H6 La1 O6 Y1 [P-6], +2.4% biaxial strain parallel to (0001) / PBEsol / reciprocal of the direction-averaged inverse hole effective mass 1.017 mₑ / strain energy 3.361 meV/atom / mean in-plane stress σ∥ (positive = tensile) 2.445 GPa
β-quartz SiO2, -2.4% biaxial strain parallel to (0001) / r²SCAN (remark: doubtful) / reciprocal of the direction-averaged inverse hole effective mass 2.201 mₑ
Al3 As2 Sb1 [Cm] / r²SCAN / reciprocal of the direction-averaged inverse hole effective mass 0.249 mₑ
NaAgIn2S4 [C2/m] / PW91 / reciprocal of the direction-averaged inverse hole effective mass 0.880 mₑ
Cd2 Mg1 Te4 Zn1 [P3m1] / PBEsol / reciprocal of the direction-averaged inverse hole effective mass 0.239 mₑ
Cu2 In1 O4 Sc1 [P-3m1] / r²SCAN / reciprocal of the direction-averaged inverse hole effective mass 2.712 mₑ / shear modulus (VRH average) 44.38 GPa / E_Hill 120.8 GPa / c11 206.0 GPa / c12 77.17 GPa
Cs2AgSbCl6 double perovskite [Fm-3m], [110]–[001] shear strain: +1.8% / TPSS (remark: doubtful) / reciprocal of the direction-averaged inverse hole effective mass 0.430 mₑ
Cl8 Hf1 Zr1 [P2], biaxially strained by +3% in the (001) plane, cell otherwise fixed / PBE+D3(BJ) (remark: doubtful) / reciprocal of the direction-averaged inverse hole effective mass 2.485 mₑ
α-Ga4GeO8 [C2/m], [010]–[001] shear strain: +6.75% / GLLB-SC / reciprocal of the direction-averaged inverse hole effective mass 3.640 mₑ
pyrite-type MgF2 / r²SCAN (remark: doubtful) / reciprocal of the direction-averaged inverse hole effective mass 3.095 mₑ
Ni1 P1 S3 [C2/m], +1% biaxial strain parallel to (001) / rev-vdW-DF2 / reciprocal of the direction-averaged inverse hole effective mass 0.786 mₑ / maximum spin magnetic moment on a single atom 1.048 Bohr magnetons / strain energy 1.828 meV/atom / mean in-plane stress σ∥ (positive = tensile) 1.739 GPa [expt.: unstrained Ni1 P1 S3 (monoclinic layered honeycomb, C2/m): ordered moment 1.05 μB (for Ni, quoted from earlier experiment)]
zinc-blende InP [F-43m], +1% uniaxial strain along [111] / r2SCAN+rVV10 / reciprocal of the direction-averaged inverse hole effective mass 0.168 mₑ [expt.: unstrained InP (zincblende, F-43m): hole mass 0.6 m_e]
Al3 B1 Ga2 N6 [P31m], -2% biaxial strain parallel to (0001) / LDA / reciprocal of the direction-averaged inverse hole effective mass 0.614 mₑ
Sb1 Sc1 Se1 Te2 [Cm] / rev-vdW-DF2 / reciprocal of the direction-averaged inverse hole effective mass 0.658 mₑ
O4 Si1 Ti1 [F-43m], at 1.5 GPa / PBE (remark: doubtful) / reciprocal of the direction-averaged inverse hole effective mass 1.656 mₑ
Ge1 S2 Sn1 [Pmc21] / r²SCAN / reciprocal of the direction-averaged inverse hole effective mass 0.590 mₑ
Hg1 S2 Zn1 [P63mc] / PBEsol / reciprocal of the direction-averaged inverse hole effective mass 0.165 mₑ / shear modulus (VRH average) 22.30 GPa / E_Hill 60.18 GPa / c11 91.54 GPa / c12 50.83 GPa
Ca4HfO6 [R-3c] / PBEsol / reciprocal of the direction-averaged inverse hole effective mass 1.803 mₑ
Ge2 N8 Si3 Zr1 [C2] / r²SCAN (remark: doubtful) / reciprocal of the direction-averaged inverse hole effective mass 2.029 mₑ
Ga2 La1 O6 Y1 [I-42m] / PBEsol (remark: doubtful) / reciprocal of the direction-averaged inverse hole effective mass 0.848 mₑ
Mo1 Se3 Te1 W1, ultrathin sheet, in-plane uniaxial ε = +1.5%, ⊥ shortest lattice translation, other dimensions kept constant / r²SCAN / reciprocal of the direction-averaged inverse hole effective mass 0.530 mₑ
InGa4AlN6 [Cm] / PBEsol / reciprocal of the direction-averaged inverse hole effective mass 0.420 mₑ
rock-salt NaH, -1.2% strain applied along the [001] axis / PBE+D3(BJ) (remark: doubtful) / reciprocal of the direction-averaged inverse hole effective mass 1.479 mₑ
La1 Li1 O7 Sb2 [I-4m2], -1.5% biaxial strain parallel to (001) / SCAN (remark: doubtful) / reciprocal of the direction-averaged inverse hole effective mass 4.786 mₑ